We ran DFT-LDA on Sb2PI in P3m1 (pressure: 1.5 GPa) and found that its calculated electronic band gap is 0.00 eV.
When Al2NP in P3m1 (pressure: 15 GPa) is calculated with DFT (PBE), the cell volume per atom is 13.7 Å³ per atom.
When Li2SbNbO6 in R-3 is calculated with DFT (PBEsol), the calculated smallest valence-to-conduction band gap at the same k-point is 3.311 eV.
When α-silicon nitride (+3% biaxial (0001) strain at constant perpendicular cell length) is calculated with DFT (PBE), the calculated smallest valence-to-conduction band gap at the same k-point is 4.036 eV. As measured, unstrained Si3N4 (P31c) has an optical gap of 5.6 eV (powder, diffuse reflectance edge).
We ran PET-OMAD-S (machine-learned potential) on Ta5WC6 in Cmmm and found that its cell volume per atom is 10.8 Å³ per atom.
When Bi2RuAlO6 in C2/m is calculated with DFT (PBEsol), the formation enthalpy is -1.50 eV per atom.
When ordered Si0.5Ge0.5 in P3m1 is calculated with DFT (PBEsol) (remark: without LO-TO splitting), the ω_max(Γ) is 475 cm-1. In experiments on Si0.5Ge0.5 (diamond-type random alloy, Fd-3m), the highest zone-centre phonon is 490 cm⁻¹ (film, 300 K, Raman scattering).
When Ga3AlP4 in P3m1 (+1% uniaxial strain along [0001]) is calculated with rSCAN, the cell volume per atom is 20.7 Å³ per atom.
When Ga2PAs in Pmc21 (+2.4% uniaxial strain along [010]) is calculated with MACE-MPA-0 (machine-learned potential), the E_strain is 4.060 meV/atom and the uniaxial stress (tension positive) is 2.423 GPa.
When NbGa3 in I4/mmm (at 10 GPa) is calculated with DFT (PBEsol), the lowest optical phonon frequency at Γ (imaginary shown as negative) is 102.8 cm-1.
When NbC in P63mc is calculated with r2SCAN meta-GGA, the mass per unit volume is 6.200 g/cm^3, the mean nearest-neighbor separation is 2.083 angstrom, the unit-cell parameter a is 3.447 angstrom, the unit-cell parameter c is 16.39 angstrom and the average distance from the Nb site to its 4 nearest neighbors is 2.091 angstrom. As measured, NbC (cubic, Fm-3m) has a density of 7.82 g/cm³ (298 K).
When Ti2SnGeO8 in Cmm2 is calculated with MACE-MPA-0 (machine-learned potential), the bulk modulus B is 190 GPa.
We ran r2SCAN meta-GGA on NiFe in Pm-3m and found that its net spin moment is 1.84 μB per atom. As measured, Fe0.5Ni0.5 (alloy, Fm-3m) has a saturation moment per atom of 1.56 μB (single crystal, 300 K, disordered, volume magnetization).
We ran DFT (PBEsol) on Ga2PSb in P-4m2 (+3% biaxial strain in the (001) plane) and found that its E_strain is 13.63 meV/atom and its mean in-plane normal stress in the tension-positive convention is 2.842 GPa.
We ran DFT (PBE) on MnGaGe in P4/nmm (+1% biaxial strain in the (100) plane, other dimensions held) and found that its DOS near EF (about ±0.2 eV) is 0.548 states/eV per atom, its maximum local spin moment is 2.118 μB, its E_strain is 1.137 meV/atom and its mean in-plane normal stress in the tension-positive convention is 1.827 GPa. Experiment gives unstrained MnGaGe (Cu2Sb type, P4/nmm) an ordered moment of 1.66 μB (for Mn, M(I) site).
When Ba2SnPbO6 in P4/mmm (pressure: 4 GPa) is calculated with r2SCAN meta-GGA (remark: doubtful), the DOS near EF (about ±0.2 eV) is 0.010 states/eV per atom.